Calculations on ZrAgGa (#194) with DFT-PBEsol yield a density of states within about 0.2 eV of the Fermi level of 0.742 states/eV per atom, a shear modulus (Hill average) of 58.18 GPa, a Young's modulus (Hill average) of 150.5 GPa, an elastic constant C11 of 231.6 GPa, an elastic constant C12 of 85.95 GPa and an elastic constant C13 of 87.50 GPa. With DFT-PBEsol, we obtain for Zr2Fe3Ni (#166) (remark: not the ground state) a net magnetic moment of 0.42 μB/atom. With DFT-r2SCAN, we obtain for La2ZnIrO6 (#14) (at 2.5 GPa) a longest distance from La to its first shell of neighbours of 2.768 Å and a change in volume of -1.452 %. Calculations on K2CuCoH6 (#164) with DFT-PBEsol yield an elastic constant C33 of 172.9 GPa, an elastic constant C44 of 6.85 GPa, a Poisson's ratio (Hill average) of 0.263, a longitudinal speed of sound in a polycrystal of 4.345 km/s, a transverse speed of sound in a polycrystal of 2.464 km/s and an elastic Debye temperature of 352.5 K. Calculations on LaGaB2O6 (R-3) (on the lattice of YGaB2O6) with SevenNet-0 (machine-learned potential) yield a shear modulus (Hill average) of 55.88 GPa, a Young's modulus (Hill average) of 151.8 GPa, an elastic constant C11 of 334.5 GPa, an elastic constant C12 of 160.9 GPa, an elastic constant C13 of 134.3 GPa and an elastic constant C33 of 179.1 GPa. Calculations on SiO2 (#230) (+1.5% biaxial strain in the (111) plane, other dimensions held) with DD-PBE0 yield a calculated smallest direct gap of 10.55 eV. Experiment gives unstrained SiO2 (P42/mnm) an optical gap of 8.75 eV (single crystal, 290 K, optical absorption threshold). With Stillinger-Weber (force field), we obtain for Cd3Zn4SSe6 (#8) a bulk modulus of 64 GPa. With r2SCAN+rVV10, we obtain for SrCaP4 (#5) (remark: doubtful: the k-mesh, or the interpolation on it, may be too coarse) a density of states within about 0.2 eV of the Fermi level of 0.237 states/eV per atom. Calculations on MgMn3SeTe3 (#38) (on the lattice of MgZn3SeTe3) with DFT-r2SCAN yield a largest spin moment on one atom of 4.452 μB. Calculations on Al2B2N3As (P3m1) (on the lattice of Ga2B2N3As) with DFT (LDA) yield a density of states within about 0.2 eV of the Fermi level of 0.188 states/eV per atom. With DFT-r2SCAN, we obtain for Tl4Se5Te (#87) a density of 7.940 g/cm³, a mean distance to the nearest neighbour of 2.924 Å, a lattice constant a of 9.681 Å, a lattice constant c of 5.980 Å and a mean distance from the Se site to its first shell of neighbours of 2.897 Å. With DFT-PBE, we obtain for Tm3Mn3B (#141) a volume of 19.3 Å³/atom. Calculations on RbLiHgSe2 (#119) with DD-RSH-CAM yield a calculated band gap of 1.88 eV. Calculations on Pt3AgCd2 (#123) with optB88-vdW yield a density of states within about 0.2 eV of the Fermi level of 0.327 states/eV per atom. Calculations on Ge2MgS2Te (#164) with DFT-HSE06 yield a calculated band gap of 0.94 eV. Calculations on MnAg3 (#221) with WC (remark: not the ground state) yield a net magnetic moment of 1.06 μB/atom. With DFT-PBEsol, we obtain for Ca2CuF8 (#12) (+2% biaxial strain in the (010) plane) a net magnetic moment of 0.09 μB/atom. With PET-MAD-S 1.6 (machine-learned potential), we obtain for In3AlGa2P3Sb3 (#157) (P31m order with 33% unlike pairs) a formation energy of -0.31 eV/atom. Calculations on orthorhombic CrB with PET-OMat-S (machine-learned potential) yield a volume of 8.3 Å³/atom. Experiment gives CrB (Cmcm) a volume of 8.50 Å³/atom (diffraction). With LAK, we obtain for PtSi2 (C2/m) a calculated band gap of 0.00 eV. With DFT-r2SCAN, we obtain for Co2CuAl3 (P4/mmm) (+1.5% biaxial strain in the (100) plane) a density of states within about 0.2 eV of the Fermi level of 0.388 states/eV per atom, an energy relative to the unstrained cell of 4.790 meV/atom and a mean in-plane stress, positive in tension of 4.242 GPa. With DFT-PBEsol, we obtain for Mg2Cd5STe6 (#8) (+1% uniaxial strain along [010]) a hole mass (harmonic mean over directions) of 0.426 m_e, an energy relative to the unstrained cell of 0.357 meV/atom and a uniaxial stress, positive in tension of 0.394 GPa. Calculations on TiNb5NiPt (#25) (+1.5% biaxial strain in the (100) plane, other dimensions held) with DFT-r2SCAN yield a mean distance to the nearest neighbour of 2.627 Å, a shortest distance from Pt to its first shell of neighbours of 2.836 Å and a longest distance from Pt to its first shell of neighbours of 2.927 Å. With DFT-r2SCAN, we obtain for VCu3 (#194) a density of states within about 0.2 eV of the Fermi level of 0.895 states/eV per atom and a largest spin moment on one atom of 2.221 μB. Calculations on GaFe (#221) with DFT-PBEsol yield a density of states within about 0.4 eV of the Fermi level of 1.103 states/eV per atom, a spin polarisation near the Fermi level of -58.74 %, a shear modulus (Hill average) of 90.70 GPa, a Young's modulus (Hill average) of 236.2 GPa, a highest zone-centre vibration of the computed cell of 265.4 cm⁻¹ and a largest spin moment on one atom of 0.714 μB. Calculations on Rb4ZnCdGeSn (#8) (Cm order with 67% unlike pairs) with PET-OMat-S (machine-learned potential) yield a formation energy of -0.15 eV/atom. Calculations on Fe2PtPd3Ni2 (#47) with PET-OMat-S (machine-learned potential) yield a volume of 13.6 Å³/atom. Calculations on Fe13Ge3 (#221) (+1.5% uniaxial strain along [110]) with HSEsol yield a calculated band gap of 0.00 eV. With DFT-PBEsol, we obtain for CsRbCd2SbP (#164) a volume of 34.5 Å³/atom. With r2SCAN+rVV10, we obtain for CAsF5N2OSe2 (#14) (on the lattice of CAsF5N2OS2) (remark: doubtful) a hole mass (harmonic mean over directions) of 4.379 m_e. Calculations on Ta2Nb2SiP7 (#1) with DFT-r2SCAN yield a density of states within about 0.4 eV of the Fermi level of 0.309 states/eV per atom. Calculations on Mg5SSe4 (#71) with TASK yield a hole mass (harmonic mean over directions) of 0.632 m_e.